compound & symmetry & system & method & remark & result & experiment \\
\hline
Ba$_3$O$_5$Ti & I4/mcm, tetragonal & +0.5% biaxial strain parallel to (110) & vdW-DF2 & - & calculated band gap 2.75 eV & - \\
Si$_2$VZr & Pmmm, orthorhombic & - & PBEsol & - & density 5.455 g/cm³; mean distance to the nearest neighbour 2.638 Å; lattice constant a 3.590 Å; lattice constant b 3.866 Å; lattice constant c 4.349 Å; mean distance from the V site to its 12 nearest neighbours 2.789 Å & - \\
C$_3$Ge$_2$Si$_5$ & R3m, rhombohedral & - & PET-OMat-S (machine-learned potential) & - & volume 13.9 Å³/atom & - \\
CsGeI2Br & Pmmm & at 1 GPa & PET-OMAD-S (machine-learned potential) & - & volume 35.5 Å³/atom & - \\
IIn$_2$P & P$\bar{6}$m2, hexagonal & at 1 GPa & HSE06 & - & calculated smallest direct gap 0.890 eV & - \\
GeSn5N8 & I-4 & - & PET-MAD-S 1.6 (machine-learned potential) & without LO-TO splitting & top optical phonon 755 cm-1 & - \\
As$_3$Ge$_2$P$_3$Si$_4$ & - & free-standing 2D crystal & HSE06@PBE & doubtful & electron affinity 3.53 eV & - \\
CuAl5 & R-3c & on the lattice of MoAl5 & PBE & - & mean distance to the nearest neighbour 2.737 Å; mean distance from the Cu site to its 12 nearest neighbours 2.796 Å & - \\
Co$_3$Ni$_2$Si$_{10}$ & C2/m, monoclinic & strained +4.5% in shear between [100] and [010] & PBE & - & density of states within about 0.4 eV of the Fermi level 0.205 states/eV per atom & - \\
Hf$_3$N$_4$O$_6$Zr$_3$ & Cm, monoclinic & - & PBE & - & volume 14.3 Å³/atom & - \\
CN$_5$Nb$_6$ & P2/m, monoclinic & - & PET-OMat-S (machine-learned potential) & - & shear modulus (Hill average) 102.7 GPa; Young's modulus (Hill average) 274.4 GPa & - \\
Ge3Si & P-6m2 & +1.5% uniaxial strain along [0001] & PBEsol & - & energy relative to the unstrained cell 2.287 meV/atom; uniaxial stress, positive in tension 2.266 GPa & - \\
HfO$_8$Si$_2$Sn & Imm2, orthorhombic & (001)-plane biaxial strain: +1.6%, cell clamped out of plane & PBEsol & - & hole mass (harmonic mean over directions) 1.664 m_e; energy relative to the unstrained cell 6.238 meV/atom; mean in-plane stress, positive in tension 6.424 GPa & - \\
γ-N$_5$P$_3$ & - & -1.2% biaxial strain parallel to (001) & PBEsol & - & lattice constant a 2.587 Å; lattice constant b 12.76 Å; lattice constant c 4.427 Å; density 3.704 g/cm³; mean distance to the nearest neighbour 1.665 Å; shortest distance from N to its first shell of neighbours 1.576 Å & N5P3 (Imm2): a = 2.613 Å (powder XRD, on the paper's own axes); unstrained N5P3 (γ, Imm2): density 3.65 g/cm³ \\
GeO$_8$SiSn$_2$ & Cmmm, orthorhombic & - & PBEsol & - & mean electron mass 0.23 m_e & - \\
CaNi2As2 & I4/mmm & - & PBEsol & - & density of states within about 0.2 eV of the Fermi level 0.485 states/eV per atom; Drude plasma energy (mean over directions) 4.808 eV; Drude plasma energy (in the basal plane) 4.241 eV; Drude plasma energy (along c) 5.779 eV; resistivity times mean free path, ρλ (mean over directions) 12.06 10⁻¹⁶ Ω m²; resistivity times mean free path, ρλ (in the basal plane) 14.68 10⁻¹⁶ Ω m² & plasma energy 4.34 eV (single crystal, in the basal plane, 300 K, ab-plane reflectance) \\
SbVSe2Te2 & P2/m & -1% biaxial strain in the (100) plane & PBEsol & - & longest distance from Se to its first shell of neighbours 2.756 Å; strain normal to the (100) plane 1.445 % & - \\
As$_2$S$_2$Se & - & free-standing 2D crystal, -2% in-plane biaxial strain & PET-OMat-S (machine-learned potential) & - & energy relative to the unstrained cell 2.467 meV/atom; mean in-plane stress, positive in tension -0.375 N/m & - \\
Co$_6$Ge$_6$Ta & P6/mmm, hexagonal & - & SevenNet-0 (machine-learned potential) & - & shear modulus (Hill average) 41.66 GPa; Young's modulus (Hill average) 116.1 GPa; elastic constant C11 224.4 GPa; elastic constant C12 133.3 GPa; elastic constant C13 145.5 GPa; elastic constant C33 396.2 GPa & - \\
Li$_2$NbO$_6$Ta & R$\bar{3}$, rhombohedral & - & PBE & - & lattice constant a 5.208 Å; lattice constant c 13.85 Å; density 5.875 g/cm³; mean distance to the nearest neighbour 1.998 Å; shortest distance from O to its first shell of neighbours 1.996 Å; longest distance from O to its first shell of neighbours 2.006 Å & - \\
In$_2$MnO$_6$Ti & P$\bar{6}$m2, hexagonal & -2% strain applied along the [11$\bar{2}$0] axis & MACE-MPA-0 (machine-learned potential) & - & volume 12.6 Å³/atom & - \\
B2 CoGa & - & - & WC & - & volume 11.7 Å³/atom & volume 11.98 Å³/atom (diffraction) \\
Hf$_4$Ta$_3$ & Imm2, orthorhombic & at 6 GPa & AM05 & - & volume 19.0 Å³/atom & - \\
paraelectric CsH$_2$O$_4$P & - & -1.5% biaxial strain parallel to (001) & PBE & - & volume 15.1 Å³/atom & unstrained CsH2O4P (P21/m): volume 14.67 Å³/atom (diffraction) \\
ordered Mg$_{0.25}$Zn$_{0.75}$O & Amm2, orthorhombic & - & PBE & - & density 4.788 g/cm³; mean distance to the nearest neighbour 1.994 Å & - \\
fluorite-type SrCl2 & Fm-3m & +2% biaxial strain in the (001) plane, other dimensions held & GW (G₀W₀@PBE) & - & calculated band gap 7.41 eV & unstrained SrCl2 (Fm-3m): band gap 7.5 eV (Cl K and L2) \\
CaO$_6$PbTi$_2$ & I$\bar{4}$2m, tetragonal & at the lattice parameters of PbCaHf$_2$O$_6$ & r²SCAN & doubtful & hole mass (harmonic mean over directions) 1.385 m_e & - \\
La2Al3In & Pmm2 & - & LDA & - & density of states within about 0.2 eV of the Fermi level 0.537 states/eV per atom & - \\
B20 CoGe & P2$_1$3, cubic & at 8 GPa & r²SCAN & - & volume 11.5 Å³/atom & - \\
Se$_2$W & - & free-standing 2D crystal & PBE & without LO-TO splitting & top optical phonon 300 cm-1 & - \\
S$_2$W & P6$_3$/mmc, hexagonal & - & GW (G₀W₀@LDA) & - & calculated band gap 1.36 eV & band gap 1.4 eV (bulk, indirect) \\
InP & - & -0.75% strain applied along the [110] axis & r²SCAN & - & hole mass (harmonic mean over directions) 0.166 m_e; energy relative to the unstrained cell 0.434 meV/atom; uniaxial stress, positive in tension -0.709 GPa & unstrained InP (F-43m): hole mass 0.4 m_e (298 K) \\